## MgZnO2 (P3m1), (11-20) surface, 8.2 Å film
PBE+D3 results
electron affinity: 3.29 eV

## (11-20)-oriented Si₂GeSn surface (R3m, #160), hydrogen-terminated film, 4.1 Å thick
PBE results
electron affinity: 2.92 eV

## (001)-oriented AgAsO₂ surface (C2, #5), 6.3-Å-thick slab
PBE results
electron affinity: 2.79 eV

## (10-10)-oriented wurtzite AlP surface, 6.7-Å-thick slab
r2SCAN results
electron affinity: 3.81 eV

## (110)-oriented GaAs surface, 18.3-Å-thick slab
PBE results
electron affinity: 4.24 eV
experimental value: electron affinity = 4.07 eV (single crystal, (110) face, photoelectric threshold minus gap)

## InGaAl3As5 (R3m), (11-20) surface, 6.2 Å film
PBE results
electron affinity: 4.80 eV

## (110)-oriented Sn₂S₃Se surface (Imm2, #44), 10.5-Å-thick slab
HSE06@PBE results
electron affinity: 4.93 eV

## (100)-oriented SnO₂ surface (P4₂/nmc, #137), 14.4-Å-thick slab
HSE06 results
electron affinity: 5.98 eV
experimental value: SnO2 (rutile, P42/mnm): electron affinity = 4.5 eV (approximate, from conduction band minimum versus vacuum)

## rhombohedral Sb₂Se₃, free-standing 2D crystal, 1L
PBE+D3 results
electron affinity: 4.77 eV
experimental value: Sb2Se3 (Pnma): electron affinity = 4.15 eV

## A-type Y2O3 (P-3m1), (11-20) surface, 5.5 Å film
LDA results
electron affinity: 2.06 eV
experimental value: Y2O3 (Ia-3): electron affinity = 1.84 eV

## (010)-oriented Sb₂SeTe₂ surface (Pm, #6), 14.7-Å-thick slab
rSCAN results
electron affinity: 4.61 eV

## (10-10)-oriented AlN surface, 13.5-Å-thick slab
r2SCAN results
electron affinity: 2.59 eV
experimental value: AlN (P63mc): electron affinity = 1.9 eV

## Sn₃ZnO₄ (Pmm2, #25), free-standing 2D crystal, 2-layer
PBE0@PBE results
remark: doubtful
electron affinity: 2.33 eV

## (0001)-oriented alpha-quartz SiO₂ surface (P3₂21, #154), 5.5-Å-thick slab
PBE results
electron affinity: 4.82 eV
experimental value: SiO2 (amorphous): electron affinity = 0.9 eV (298 K)

## (11-20)-oriented InAl₄P₅ surface (R3m, #160), 7.8-Å-thick slab
PBEsol results
electron affinity: 4.37 eV

## (11-20)-oriented Ga₅As₂Sb₃ surface (R3m, #160), 6.4-Å-thick slab
PBE results
electron affinity: 4.52 eV

## In2GaAsSb2 (Imm2), (010) surface, 13.5 Å film
HSE06 results
electron affinity: 4.30 eV

## (100)-oriented BaScO₂I surface (Cmcm, #63), 12.1-Å-thick slab
revPBE results
electron affinity: 3.80 eV

## Ga2TeSe (P-3m1), sheet, 3 layers
r2SCAN+D3(BJ) results
remark: doubtful
electron affinity: 3.76 eV

## InGa2As3 (Imm2), (100) surface, 10.2 Å film
PBEsol results
electron affinity: 4.18 eV

## NaNbCl6 (P21/c), sheet, 2 layers
r2SCAN+D3(BJ) results
electron affinity: 5.37 eV

## HfZrS₄ (P2/m, #10), free-standing 2D crystal, 1L
HSE06@PBE results
electron affinity: 4.86 eV

## (11-20)-oriented Cd₅STe₄ surface (R3m, #160), 4.6-Å-thick slab
PBE+D3 results
electron affinity: 3.46 eV

## (110)-oriented RbBr surface (Pm-3m, #221), 11.2-Å-thick slab
LDA results
electron affinity: 1.75 eV

## MgCd3S2Se2 (Cm), (010) surface, 4.2 Å film
PBEsol results
electron affinity: 3.76 eV

## (001)-oriented rock-salt RbCl surface (Fm-3m, #225), 13.1-Å-thick slab
PBEsol results
electron affinity: 1.25 eV
experimental value: RbCl (Fm-3m): electron affinity = 0.5 eV (film, photoelectric yield with synchrotron radiation)

## 1T-SnSe₂ (P-3m1, #164), free-standing 2D crystal, 5-layer
r2SCAN+rVV10 results
electron affinity: 5.37 eV
experimental value: SnSe2 (P-3m1): electron affinity = 5.18 eV (n-type)

## (11-20)-oriented Ba₂CaF₆ surface (P-3m1, #164), 8.5-Å-thick slab
PBEsol results
electron affinity: 0.80 eV

## PbSeO₃ (P2₁/m, #11), free-standing 2D crystal, 2-layer
r2SCAN results
electron affinity: 2.43 eV

## (001)-oriented scheelite-type AgReO₄ surface, 8.5-Å-thick slab
PBEsol results
electron affinity: 5.36 eV

## Ge2SbInS5 (P3m1), sheet, 2 layers
r2SCAN+SOC results
remark: doubtful
electron affinity: 4.66 eV

## (11-20)-oriented wurtzite BP surface (P6₃mc, #186), 4.8-Å-thick slab
PBEsol results
electron affinity: 5.62 eV